{"formula": "CaLaS₂", "sg": "P4/mmm", "xc": "r2SCAN", "lattice constant a [Å]": 4.104, "lattice constant c [Å]": 5.816, "density [g/cm³]": 4.120, "mean distance to the nearest neighbour [Å]": 2.902}
{"formula": "Mg₂CdHgS₂Se₂", "sg": "Pmm2", "case": "biaxial ε∥ = +1.5%, (010) plane", "xc": "r2SCAN", "lattice constant a [Å]": 4.255, "lattice constant b [Å]": 8.299, "lattice constant c [Å]": 5.948, "density [g/cm³]": 4.614, "mean distance to the nearest neighbour [Å]": 2.533, "shortest distance from Mg to its first shell of neighbours [Å]": 2.488}
{"formula": "HfAsP", "sg": "P4/nmm", "xc": "r2SCAN", "lattice constant a [Å]": 3.622, "lattice constant c [Å]": 7.981, "density [g/cm³]": 9.021, "mean distance to the nearest neighbour [Å]": 2.681}
{"formula": "TiRh₂Zn", "sg": "P4/mmm", "xc": "r2SCAN", "lattice constant a [Å]": 3.072, "lattice constant c [Å]": 5.908, "density [g/cm³]": 9.502, "mean distance to the nearest neighbour [Å]": 2.624}
{"formula": "Cs₂KCuF₆ double perovskite", "case": "biaxial ε∥ = -2.4%, (111) plane", "xc": "HSE06", "lattice constant a [Å]": 8.956, "density [g/cm³]": 4.467, "mean distance to the nearest neighbour [Å]": 2.212, "shortest distance from Cs to its first shell of neighbours [Å]": 3.134, "longest distance from Cs to its first shell of neighbours [Å]": 3.291, "strain normal to the (111) plane [%]": 2.377, "experiment": "unstrained Cs2KCuF6 (Fm-3m): a = 8.894 Å (diffraction)"}
{"formula": "MoRu", "sg": "Pmmn", "xc": "PBEsol", "lattice constant a [Å]": 2.695, "lattice constant b [Å]": 4.436, "lattice constant c [Å]": 4.817, "density [g/cm³]": 11.36, "mean distance to the nearest neighbour [Å]": 2.644}
{"formula": "delta-gallium selenide", "sg": "P6₃mc", "xc": "r2SCAN+D3(BJ)", "lattice constant a [Å]": 3.755, "lattice constant c [Å]": 32.19, "density [g/cm³]": 5.027, "mean distance to the nearest neighbour [Å]": 2.443, "shortest distance from Se to its first shell of neighbours [Å]": 2.456, "longest distance from Se to its first shell of neighbours [Å]": 2.456, "experiment": "a = 3.755, c = 31.99 Å (4-layer polytype, crystal structure determination); GaSe (hexagonal): density 5.03 g/cm³ (300 K)"}
{"formula": "B1 yttrium nitride", "xc": "r2SCAN", "lattice constant a [Å]": 4.896, "density [g/cm³]": 5.825, "mean distance to the nearest neighbour [Å]": 2.448, "mean distance from N to its 6 nearest neighbours [Å]": 2.448, "experiment": "a = 4.877 Å (NaCl type, 296 K), density 5.9 g/cm³"}
{"formula": "MgBe₂ZnS₄", "sg": "P4̄2m", "case": "biaxial ε∥ = +2%, (001) plane", "xc": "HSE06", "lattice constant a [Å]": 5.243, "lattice constant c [Å]": 5.220, "density [g/cm³]": 2.731, "mean distance to the nearest neighbour [Å]": 2.220, "shortest distance from Zn to its first shell of neighbours [Å]": 2.349, "longest distance from Zn to its first shell of neighbours [Å]": 2.349}
{"formula": "Ca₂IrCuN₂", "sg": "Pmmm", "xc": "r2SCAN", "lattice constant a [Å]": 3.693, "lattice constant b [Å]": 3.706, "lattice constant c [Å]": 6.982, "density [g/cm³]": 6.324, "mean distance to the nearest neighbour [Å]": 2.070}
{"formula": "K3F2Br", "sg": "Immm", "case": "+3% uniaxial strain along [100]", "xc": "r2SCAN", "lattice constant a [Å]": 4.440, "lattice constant b [Å]": 5.209, "lattice constant c [Å]": 13.26, "density [g/cm³]": 2.547, "mean distance to the nearest neighbour [Å]": 2.707, "shortest distance from Br to its first shell of neighbours [Å]": 3.422}
{"formula": "ZnN6", "sg": "C2", "xc": "r2SCAN", "lattice constant a [Å]": 10.97, "lattice constant b [Å]": 5.633, "lattice constant c [Å]": 7.184, "density [g/cm³]": 2.516, "mean distance to the nearest neighbour [Å]": 1.279, "β of the conventional cell [°]": 117.4}